{"compound": "ordered Sc0.125Al0.875N", "space_group": "#156", "method": "DFT (PBEsol)", "volume [Å³ per atom]": 10.9}
{"compound": "BInTaTi2", "space_group": "#123", "method": "r2SCAN+SOC", "volume [Å³ per atom]": 16.3}
{"compound": "vanadyl molybdate (VMoO5)", "space_group": "#85", "method": "DFT-LDA", "remark": "doubtful: it includes the strain energy of another functional's geometry", "formation energy [eV per atom]": -2.41}
{"compound": "tiemannite (mercury selenide)", "system": "(110) plane strained biaxially by -1%", "measured": "unstrained HgSe (F-43m): highest zone-centre phonon 132 cm⁻¹ (far-infrared reflectivity)", "method": "Stillinger-Weber (force field)", "remark": "without LO-TO splitting", "highest zone-center phonon frequency [cm⁻¹]": 219}